Simulation summary

Compound; Symmetry; System; expt.; Theory; Remark; Result
rock-salt LiCl; Fm-3m; +1% biaxial strain in the (001) plane; unstrained LiCl (Fm-3m): electronic permittivity = 2.79 (square of refractive index), refractive index = 1.662 (at 589 nm, 298 K); r2SCAN meta-GGA; -; "lowest q = 0 optical phonon frequency ν_opt (minus sign if imaginary) 169.2 cm^-1; mean clamped-ion dielectric constant 2.811; directionally averaged long-wavelength refractive index 1.677; refractive index difference ne − no -0.003"
Al7 Te10; R32, rhombohedral; +1% biaxial strain in the (10-10) plane, other dimensions held; -; HSE06@PBE; -; theoretical band-gap energy 2.19 eV
wolframite InNbO4; -; -; -; DFT (PBE); -; "shortest bond length from O to its first coordination sphere 1.895 Å; longest center-to-vertex distance in the O coordination polyhedron 2.168 Å"
Ba2 O4 Pb1; Pbam, orthorhombic; on the lattice of Sr2PbO4; -; DFT (PBEsol); -; harmonic mean of the directional hole effective masses 1.299 m_0
Hf1 Si4 Ta2 Zr1; Pmm2, orthorhombic; -; -; rev-vdW-DF2; -; cell volume per atom 17.0 Å3/atom
YV2CoH6; Amm2; -; -; MACE-MPA-0 (machine-learned potential); -; cell volume per atom 8.1 Å3/atom
Al1 C1 Mn3; Pm-3m, cubic; -; a = 3.869 Å (powder, X-ray diffraction); DFT (PBE); -; "lattice parameter a 3.800 Å; ρ 6.168 g/cc; average nearest-neighbor distance ⟨dNN⟩ 2.057 Å; shortest bond length from Al to its first coordination sphere 2.687 Å; longest center-to-vertex distance in the Al coordination polyhedron 2.687 Å"
Br1 P1 W1; P-6m2, hexagonal; on the lattice of WPI; -; vdW-DF-cx; -; density of states within about 0.2 eV of the Fermi energy 0.985 states/eV per atom
SnSiGe2; P31m; +3% biaxial strain in the (0001) plane, other dimensions held; -; DFT (PBEsol); -; "average nearest-neighbor distance ⟨dNN⟩ 2.494 Å; shortest bond length from Si to its first coordination sphere 2.430 Å; longest center-to-vertex distance in the Si coordination polyhedron 2.594 Å"
Hf3Si3N8; R3; -; -; DFT (PBE); -; incompressibility 155 GPa
CsCl-type AlIr; -; on the lattice of AlCu; -; DFT-LDA; doubtful; density of states within about 0.2 eV of the Fermi energy 0.217 states/eV per atom
Cd3 S4 Zn1; P-43m, cubic; +1% biaxial strain in the (001) plane, other dimensions held; -; Stillinger-Weber (force field); -; "strain energy per atom 2.289 meV per atom; average in-plane stress (tensile positive) 1.507 GPa"
AlNi2Cu2; R-3m; -; -; EAM (force field); doubtful: it relaxed to a cell whose proportions differ from the given one's by over 8%; cell volume per atom 12.2 Å3/atom
Li2NiZrO4; C2/m; -2.4% uniaxial strain along [010], other dimensions held; -; DFT (PBE); -; "average nearest-neighbor distance ⟨dNN⟩ 2.051 Å; shortest bond length from Ni to its first coordination sphere 2.111 Å; longest center-to-vertex distance in the Ni coordination polyhedron 2.130 Å"
C1 Hf2 Si1; Pmmn, orthorhombic; at 3 GPa; -; LDA (VWN); -; density of states within about 0.2 eV of the Fermi energy 0.256 states/eV per atom
S8 Sn3 V1; -; 2D form, +0.75% biaxial strain in its plane; -; DFT (PBEsol); doubtful: the cells may be in different spin or electronic states, so their differences needn't come from the stated change; E_vac − EF 6.29 eV
As2 Ba1 Co1 Fe1; I-4m2, tetragonal; -; -; DFT (PBEsol); -; cell volume per atom 19.0 Å3/atom
S3 Se1 Sn1 Ti1; P3m1, trigonal; +1.6% biaxial strain in the (0001) plane; -; PBE+D3(BJ); without LO-TO splitting; highest-frequency Γ mode without LO–TO splitting 353 cm^-1
Al4 Ba1; I4/mmm, tetragonal; +1.5% biaxial strain in the (001) plane; -; DFT (PBE); -; cell volume per atom 24.1 Å3/atom
TiMoSe4; P-6m2; +1.5% uniaxial strain along [0001], other dimensions held; -; GFN1-xTB (tight binding); doubtful: it relaxed to a cell whose proportions differ from the given one's by over 8%; "density of states within about 0.2 eV of the Fermi energy 0.335 states/eV per atom; strain energy per atom 0.817 meV per atom; uniaxial stress (tension positive) 1.011 GPa"
Ge4 S1 Se2 Te1; Pm, monoclinic; -0.75% uniaxial strain along [100]; -; DFT-LDA; -; theoretical direct band gap 0.765 eV
Ge1 Sb2 Se2 Te2; -; 2D form; -; r2SCAN meta-GGA; doubtful; ionization energy 4.75 eV
Al1 Ga1 P2; P2/m, monoclinic; -; -; DFT (PBEsol); -; lowest q = 0 optical phonon frequency ν_opt (minus sign if imaginary) 71.99 cm^-1
Co1 Pd1 Pt1; I4mm, tetragonal; -; -; DFT (PBE); -; cell volume per atom 14.1 Å3/atom
Nb5Si3; P63/mcm; -; -; DFT (PBEsol); -; density of states within about 0.4 eV of the Fermi energy 0.684 states/eV per atom
TiNbO4; I-4m2; +1.5% uniaxial strain along [100]; -; DFT (PBE); -; "density of states within about 0.2 eV of the Fermi energy 0.570 states/eV per atom; DOS spin polarization near EF 65.93 %; maximum atom-resolved spin moment 0.340 Bohr magnetons; strain energy per atom 0.859 meV per atom; uniaxial stress (tension positive) 1.475 GPa"
Hf1 O4 Zr1; P21/c, monoclinic; +3.38% shear strain between [001] and [010]; -; HSE06@PBE; -; theoretical direct band gap 5.725 eV
O2 Zr1; P42/nmc, tetragonal; +3.6% biaxial strain in the (001) plane; unstrained O2 Zr1 (P42/nmc): volume = 11.13 Å³/atom (diffraction); DFT (PBE); -; cell volume per atom 12.2 Å3/atom
rock salt ScAs; -; -; -; r2SCAN meta-GGA; -; incompressibility 92 GPa
rutile VO2; P42/mnm, tetragonal; +1% biaxial strain in the (001) plane, other dimensions held; -; r2SCAN meta-GGA; doubtful; "average nearest-neighbor distance ⟨dNN⟩ 1.909 Å; shortest bond length from O to its first coordination sphere 1.909 Å; longest center-to-vertex distance in the O coordination polyhedron 1.951 Å"
K2 Ni1 O2; I4/mmm, tetragonal; -2.4% biaxial strain in the (001) plane; unstrained K2 Ni1 O2 (I4/mmm): volume = 20.06 Å³/atom (diffraction); PW91; -; cell volume per atom 19.5 Å3/atom
periclase (MgO); -; -1.6% biaxial strain in the (001) plane; unstrained MgO (Fm-3m): volume = 9.31 Å³/atom (296 K, diffraction); rigid-ion Morse (force field); -; cell volume per atom 9.3 Å3/atom